MgBaCs₂I₂Br₄ (space group #139) by SG4 => average electron effective mass 0.31 m0
GaZn₂Nb (space group #123) by r²SCAN => electron-phonon resistivity at 300 K 7.1 uOhm cm
SnBa₃O₄ (space group #139) by HSE06 => lowest q = 0 optical phonon frequency ν_opt (minus sign if imaginary) -424.9 cm-1
LiRhCa₂N (space group #123) by PET-OMat-S (machine-learned potential) => bulk modulus B 61 GPa
Pt₂FeSb (space group #139) by GGA-PBEsol => stiffness matrix element C12 164.6 GPa, stiffness matrix element C13 138.8 GPa, stiffness matrix element C33 277.9 GPa, stiffness matrix element C44 34.17 GPa, largest atomic spin magnetic moment 2.713 Bohr magnetons, ν_VRH 0.374
AuRb₂H₅ (space group #107), (001) biaxial strain, ε = +1.2% by WC => computed electronic band gap 1.85 eV
BaSrScAsO6 (space group F-43m) by HSE06 => E_form -2.73 eV atom⁻¹
BaHfBi2 (space group R-3m) by HSE06 => computed electronic band gap 0.00 eV
BeMg₃C₈ (space group #71) by rVV10 => highest phonon frequency at q = 0 for the cell used in the calculation 2083 cm-1
Al₂InP₃ (space group #119), (001) biaxial strain, ε = +2% by DD-PBE0 => computed smallest direct gap 2.368 eV
Li₄Rb₂KCsTe₄ (space group #107) by GGA-PBEsol => atomic volume 31.5 Å³/atom
RaP₂O₆ (space group #162) by r²SCAN (remark: without LO-TO splitting) => highest Γ-point phonon frequency 911 cm-1
Zn₂SnTl₂Te₄ (space group #12) by r²SCAN => atomic volume 32.1 Å³/atom
SrBr₂ (space group #62) by HSE06 => a 11.43 Å, unit-cell edge length b 4.787 Å, lattice constant c 7.829 Å, density ρ 3.836 g cm⁻³, mean nearest-neighbour (NN) spacing 3.108 Å, average distance from Br to its 3 nearest neighbors 3.126 Å [measured: a = 11.42, b = 4.3, c = 9.2 Å (diffraction, on the paper's own axes); SrBr2 (tetragonal, P4/n): density 4.216 g/cm³ (298 K)]
Zn₂Ni₃Fe₃C₂ (space group #69) by LDA => net magnetic moment μ 0.29 Bohr magnetons per atom
Ti₂YN₃ (space group #164) by PET-OMat-S (machine-learned potential) => Voigt–Reuss–Hill shear modulus 146.3 GPa, VRH-averaged elastic modulus E 358.8 GPa, stiffness matrix element C11 386.3 GPa, stiffness matrix element C12 112.2 GPa, stiffness matrix element C13 137.4 GPa, stiffness matrix element C33 427.0 GPa
NbTaRb₂O₆ (space group #38) by MACE-MPA-0+D3(BJ) (machine-learned potential) (remark: without LO-TO splitting) => highest Γ-point phonon frequency 807 cm-1
Sn₁₆Sr₅Ba₃ (space group #6) by HSE06 => atomic volume 34.9 Å³/atom
rock-salt HfN (space group #225), uniaxially strained by +2.4% along [111] by LAK => atomic volume 11.9 Å³/atom [measured: unstrained HfN (Fm-3m): volume 11.53 Å³/atom (diffraction)]
Ru2IrSi3 (space group P4/mmm) by HSEsol => computed electronic band gap 0.00 eV
Ga₄InCuY (space group #123) by SevenNet-0 (machine-learned potential) (remark: without LO-TO splitting) => highest Γ-point phonon frequency 177 cm-1
VWS₂Se₂ (space group #187) by HSE06+D3(BJ) => bulk modulus B 68 GPa
InTi₂ (space group #63) by HSE06 => E_form -0.17 eV atom⁻¹
Al₂RhIr (space group #225) by optB88-vdW => atomic volume 13.8 Å³/atom